Computed values

[DFT-LDA] GeIn2MnO6 in R3, point defect Sb_{Mn}, 1 in every 4 substituted (remark: doubtful: the moment doesn't fit the electron count, so bands are partly filled on this k-mesh): calculated widest gap near the Fermi level = 0.558 eV, calculated gap between filled and empty levels = 0.000 eV
[HSE06+D3(BJ)] AsClTe in P63mc, two-dimensional (2D) nanosheet, 5 ML (remark: doubtful): work function = 7.72 eV
[PET-OMat-S+D3(BJ) (machine-learned potential)] AlPS4 in C2/m, two-dimensional (2D) nanosheet, 2 ML: cleavage energy = 0.32 J/m²
[vdW-DF2] GePtRh in F-43m: calculated band gap = 0.00 eV
[DFT (PBEsol)] FeGdSi in P4/nmm, point defect In_{Si}, 1 in every 8 substituted: lattice constant a = 4.040 Å, lattice constant c = 6.582 Å, mean distance from the doped site to its 4 nearest neighbours = 2.560 Å, change in volume per atom = 2.926 %
[TM] InOY3 in P63/mmc, point defect H_{i}^0, 30-atom simulation cell, with respect to the elemental phases (remark: doubtful: it includes the strain energy of another functional's geometry): formation energy = -0.94 eV
[DD-r2SCANH+SOC] monoclinic Ba2BiO6Ta: calculated widest gap near the Fermi level = 3.500 eV, calculated gap between filled and empty levels = 3.500 eV [experimental value: Ba2BiO6Ta (R-3): band gap 3.2 eV (film, 40 nm, optical absorption)]
[HISS] Sc2GeTe4 in C2/m: calculated widest gap near the Fermi level = 1.152 eV, calculated gap between filled and empty levels = 1.152 eV
[vdW-DF3-opt2] IrRhAl4 in C2/m, (010) surface, 3.6 Å film (remark: doubtful): density of states within about 0.2 eV of the Fermi level = 0.375 states/eV per atom
[r2SCAN meta-GGA] Ga6NZr10 in P-31m, point defect N_{Ga}^0, calculated in a cell of 34 atoms: mean outward shift of the defect site's first shell of neighbours = -0.074 Å, largest shift of a host atom = 0.597 Å
[DFT (PBEsol)] Zn2AlIn2MnS8 in C2/m: volume = 19.4 Å³ per atom
[DFT (PBEsol)] Ca2O6PbSn in P21/c (remark: doubtful): hole mass (harmonic mean over directions) = 2.599 m_e
[HSE06 hybrid DFT] CoH6LaSr in F-43m, (110) facet, 5.1 Å thick: largest spin moment on one atom = 0.885 μB
[PET-MAD-S 1.6 (machine-learned potential)] hexagonal B2Ti, point defect Ca_{Ti}, 1 in every 8 substituted: substitution energy = 3.87 eV
[HSE06 hybrid DFT] AgAu4Cu2Sn5 in P3m1, point defect Ga_{Au} (site 2 of 4), 1 in every 12 substituted: substitution energy = 0.47 eV
[HSE12s] SrFe2P4 in I4/mmm: density of states within about 0.4 eV of the Fermi level = 0.363 states/eV per atom
[r2SCAN+rVV10] Cs3MnO3 in P1, Sr substituting for Cs (5-fold site), 1 in 12: net spin moment of the cell = 1 μB, largest spin moment on one atom = 3.228 μB
[DFT-LDA] Al6Ba5 in P-6m2, point defect K_{Ba} (5-fold site), 1 in every 15 substituted (remark: doubtful: it includes the strain energy of another functional's geometry): substitution energy = 1.03 eV
[r2SCAN+rVV10] La2Ni4P3 in I-4m2, (100) facet, 7.9 Å thick: surface energy = 1.75 J/m²
[r2SCAN meta-GGA] perovskite HfS3Sr in Pnma, point defect Pb_{Sr}, 1 in every 8 substituted: lattice constant a = 7.084 Å, lattice constant b = 9.743 Å, lattice constant c = 6.742 Å, mean distance from the doped site to its 8 nearest neighbours = 3.129 Å, change in volume per atom = -0.107 %
[PET-OMAD-S+D3(BJ) (machine-learned potential)] I6Li2Pd in P-31m, two-dimensional (2D) nanosheet, 2 ML: cleavage energy = 0.40 J/m²
[HSE12] GaGe7Zr4 in C2, point defect Zn_{Ga}, 1 in every 4 substituted: density of states within about 0.4 eV of the Fermi level = 0.187 states/eV per atom
[DFT-LDA] Ag12CdMg10Pb in C2/m (remark: doubtful: it includes the strain energy of another functional's geometry): formation energy = -0.22 eV per atom
[HSE06 hybrid DFT] ScZr3Cu4 in P4/mmm, (110) surface, 4.5 Å film: work function = 3.40 eV